MnNi₁₂Sb₃ (#123)
functional: r²SCAN
shear modulus: 79 GPa
E: 208 GPa

cubic BaSnO3 (Pm-3m)
functional: r2SCAN+rVV10
density: 7.23 g/cm^3
decomposition energy (negative if stable): -41 meV/atom
cohesive energy: 5.41 eV per atom
experiment: density 7.24 g/cm³ (cubic, 298 K)

GaTi₆N₃(201̄) slab (#11)
functional: r²SCAN
surface formation energy: 1.66 J m-2

K₂₄Ag₇InF₄₈ (#2)
functional: r²SCAN
remark: the magnetic order is undecided
largest atom-resolved magnetic moment: 0.96 μ_B
volume magnetization μ_0M: 0.05 T
energy gain of the FM state over the most stable alternative spin configuration: -1 meV per magnetic atom

Pb₂La₄I₃ (#164)
functional: optB86b-vdW
density: 6.59 g/cm^3
decomposition energy (negative if stable): 19 meV/atom
N(E_F): 0.32 per eV per atom

Sc₂NH (#156)
functional: GGA-PBEsol
bulk elastic modulus: 125 GPa

Co₃Cr₄(PO₄)₆ (#2)
functional: r2SCAN+U
volume per atom: 10.8 Å³ per atom
experiment: volume 10.71 Å³/atom (diffraction)

Ag₁₆Ga₁₆Te₇SeS₂₄ (#5)
functional: r2SCANh
volume per atom: 23.3 Å³ per atom

Ta3In (P4/mmm)
functional: r²SCAN
bulk elastic modulus: 170 GPa

Y₂Cd₃In₃ (#47)
functional: GGA-PBEsol
volume per atom: 23.0 Å³ per atom

B2 PdAl (#221)
functional: r²SCAN
shear modulus: 60 GPa
E: 161 GPa

Al2SbAs (P-4m2), interstitial Be
functional: the study of a defect in DD-RSH-CAM (on r2SCAN+rVV10's structures)
DD-RSH-CAM donor transition level below the conduction band minimum: 0.22 eV
DD-RSH-CAM energy separation between the deepest defect level and the nearer of the VBM and CBM: 0.28 eV

CuAs₂O₆(112̄) slab (#12)
functional: r²SCAN
surface formation energy: 0.72 J m-2

Hf₂TiN₃ (#139)
functional: GGA-PBEsol
bulk elastic modulus: 280 GPa

Y₂SiTe(100) slab (#141)
functional: r²SCAN
surface formation energy: 0.58 J m-2

Lu6In5GaO18 (Cm)
functional: r2SCANh
volume per atom: 13.2 Å³ per atom

Cu₄MnTe₄ (#164)
functional: r²SCAN
bulk elastic modulus: 30 GPa

VZn₂Al (#123), spin polarization neglected
functional: r²SCAN
volume per atom: 13.7 Å³ per atom

TaSbO4 (Pbcn), (110) surface
functional: r2SCAN+rVV10
remark: the crystal distorts in a learned potential
semi-local DFT electron affinity (EA): 3.47 eV
semilocal IP: 6.01 eV

AsS (Pbcn), interstitial P
functional: the study of a defect (r2SCAN+rVV10, against HSE06's band edges)
defect formation enthalpy at mid-gap E_F under the growth conditions most favourable to the defect: 1.81 eV
interstitial formation energy at mid-gap (elemental reference): 1.58 eV

CdBeS2 (Pna21)
functional: HSE06+D3
volume per atom: 18.3 Å³ per atom

ordered Sr₀.₇₅Ca₀.₂₅O (#221)
functional: r2SCAN0
calculated energy band gap: 5.93 eV

CaLu₇Bi₈O₃₂ (#1)
functional: B3LYP
E_f: -1.97 eV per atom

Ti4PdCu (Cmmm), (100) surface
functional: r²SCAN
surface formation energy: 2.11 J m-2